Simulation summary

crystal, symmetry, system, functional, remark, result, expt.
TaTi2Se6, -, "phosphorus dopant on a selenium site (PSe) (next to 3 Ti) in a sheet, 16.7% P", r2SCAN, -, density of states within about 0.4 eV of the Fermi energy 0.200 states/eV per atom, -
BaSrRuO4(100) slab, #107, 3.9 Å film, PW91, doubtful: it includes the strain energy of another functional's geometry, surface formation energy 0.79 J m-2, -
ordered In0.6Ga0.2Al0.2As(11-20) slab, #160, 6.3 Å film, MACE-MPA-0 (machine-learned potential), -, surface formation energy 0.49 J m-2, -
CuInTe2(110) slab, #122, 8.9 Å film, PBE, -, surface formation energy 0.28 J m-2, -
ordered MoAs0.5P1.5, #8, -, PBEsol, -, average distance from P to its 6 nearest neighbors 2.552 angstrom; average distance from As to its 6 nearest neighbors 2.528 angstrom, -
PbSnCl4, -, free-standing 2D crystal, HSE06@PBE, -, ionisation energy 7.45 eV, -
MoSi2-type Au2Al(001) slab, #139, 4.4 Å film, vdW-DF-cx, doubtful, density of states within about 0.2 eV of the Fermi energy 0.364 states/eV per atom, -
TiTa2NbAl12, #47, "scandium dopant on a tantalum site (ScTa), 1 in 4", PBEsol, -, density of states within about 0.4 eV of the Fermi energy 0.297 states/eV per atom, -
GeBi2Te4, -, free-standing 2D crystal, HSE06@PBE, doubtful, EA 4.11 eV, -
ordered YGa0.5Al0.5N2(010) slab, #8, 3.5 Å film, PBEsol, -, EA 2.05 eV, -
GaS, R-3m, "sheet, 3 layers", r2SCAN+D3(BJ), -, cleavage energy Ecl 0.27 J m-2, -
AlNbO4(010) slab, #65, 13.2 Å film, MACE-MPA-0 (machine-learned potential), -, surface formation energy 0.36 J m-2, -
InSe, -, free-standing 2D crystal, PBE+D3(BJ), -, ionisation energy 5.44 eV, -
Nb2S3Se, P3m1, "neutral Se vacancy, 24-atom cell", optB88-vdW, doubtful, density of states within about 0.4 eV of the Fermi energy 0.555 states/eV per atom, -
ZrTiGe2Si2, F222, "(110) surface, 6.6 Å film", PBE, -, ⟨dNN⟩ 2.534 angstrom; film thickness t from the outermost nuclear positions 6.232 angstrom; minimum atomic pair distance r_min 2.453 angstrom, -
AuInSe2, #160, "free-standing 2D crystal, 2 layers", PBE+D3, doubtful, work function Φ 4.20 eV, -
ordered Ga0.625Al0.375As, #156, "neutral arsenic on the gallium site (AsGa) (site 2 of 5), 48-atom cell", RPBE, doubtful, computed largest Eg near the Fermi energy 0.403 eV, -
TiSiC2, #156, -, r2SCAN, -, computed largest Eg near the Fermi energy 1.208 eV; computed occupied-unoccupied gap 1.208 eV, -
Si3CSn2(010) slab, #44, 11.8 Å film, AM05, doubtful, density of states within about 0.2 eV of the Fermi energy 0.211 states/eV per atom, -
TaCo2, Fd-3m, "Pt substituting for Co, 1 in 16", PBEsol, doubtful, net spin magnetic moment per cell 3.882 Bohr magnetons, -
TiNiGe, Pnma, "(010) surface, 5.6 Å film", PBEsol, -, computed Eg 0.00 eV, -
zinc-blende Si0.5Ge0.5, -, -, PW91, -, VRH shear modulus G 55.78 GPa; VRH Young's modulus 134.1 GPa; enthalpy of mixing ΔH_mix with respect to pure Fd-3m silicon and Fd-3m germanium 32.72 meV/atom; isotropic Poisson ratio (VRH) 0.202; polycrystalline P-wave velocity 6.274 km s⁻¹; transverse elastic wave velocity in the polycrystal 3.835 km s⁻¹, -
CuPt-type GaAs0.5Sb0.5, -, "neutral interstitial gallium (Ga_i), 28-atom cell, from the pure elements", revPBE+D3(BJ), doubtful: it includes the strain energy of another functional's geometry, formation energy E_f 1.39 eV, -
Ca2N(11-20) slab, #166, 3.6 Å film, r2SCAN, -, work function Φ 2.02 eV, Ca2N (R-3m): work function 3.5 eV (photoemission)